Simulation summary

tetragonal TiCa$_2$GeP$_4$ (space group I$\bar{4}$)
functional: PET-OMAD-S (machine-learned potential)
energy of formation: -0.64 eV/atom

Sb2S3 (space group Pnma)
functional: PBE+D3(BJ)
lowest optical phonon at the zone centre (negative if imaginary): 25.62 cm⁻¹

Al$_2$SeS, freestanding sheet, +2% in-plane biaxial strain
functional: PBE
remark: without LO-TO splitting
top optical phonon: 455 cm-1

rhombohedral Sn$_2$CGe (space group R3m)
functional: PET-MAD-S 1.6 (machine-learned potential)
lowest optical phonon at the zone centre (negative if imaginary): 32.08 cm⁻¹

orthorhombic SnNiH$_3$ (space group Cmcm)
functional: LDA
energy of formation: 0.01 eV/atom

B2 NaCl (space group Pm$\bar{3}$m)
functional: LDA
volume: 19.3 Å³/atom
experiment: NaCl (Fm-3m): volume = 22.43 Å³/atom (diffraction)

CdMgI$_4$, freestanding sheet
functional: r2SCAN
ionization energy: 6.67 eV

cubic K$_6$NI$_3$ (space group Fm$\bar{3}$m), fixed Tl$_6$NI$_3$ cell
functional: PBEsol
mean distance to the nearest neighbour: 2.947 Å
mean distance from the K site to its first shell of neighbours: 2.570 Å

trigonal SnSi$_7$C$_8$ (space group P3m1), under biaxial strain of +1.6% in the (0001) plane
functional: r2SCAN
lattice constant a: 3.187 Å
lattice constant c: 20.58 Å
density: 3.772 g/cm³
mean distance to the nearest neighbour: 1.900 Å
shortest distance from C to its first shell of neighbours: 1.850 Å
longest distance from C to its first shell of neighbours: 2.054 Å

Na2ZnO2 (space group Ibam)
functional: MACE-MPA-0 (machine-learned potential)
lowest optical phonon at the zone centre (negative if imaginary): -65.25 cm⁻¹

rhombohedral GaAuSbCl (space group R3m), at 1.5 GPa
functional: PBE
density of states within about 0.2 eV of the Fermi level: 0.512 states/eV per atom
mean Fermi velocity: 5.324 10⁵ m/s

hexagonal SbI$_3$ (space group P6$_3$)
functional: PET-OMat-S+D3(BJ) (machine-learned potential)
volume: 40.5 Å³/atom
experiment: SbI3 (R-3): volume = 42.20 Å³/atom (diffraction)

monoclinic Ga$_4$Ru$_3$ (space group C2/m), under biaxial strain of +0.5% in the (100) plane
functional: PBEsol
density of states within about 0.2 eV of the Fermi level: 0.750 states/eV per atom
energy relative to the unstrained cell: 0.373 meV/atom
mean in-plane stress, positive in tension: 0.621 GPa

layered alpha-AlLiO$_2$
functional: LDA
lattice constant a: 2.779 Å
lattice constant c: 13.97 Å
density: 3.516 g/cm³
mean distance to the nearest neighbour: 1.942 Å
shortest distance from Li to its first shell of neighbours: 2.073 Å
longest distance from Li to its first shell of neighbours: 2.073 Å
experiment: a = 2.8, c = 14.216 Å (α), density = 3.41 g/cm³ (α)

tetragonal Y$_2$PCl$_3$ (space group P4/mmm)
functional: PET-MAD-S 1.6 (machine-learned potential)
remark: without LO-TO splitting
top optical phonon: 251 cm-1

LuGaAl2O6 (space group R3)
functional: PBE
bulk modulus: 182 GPa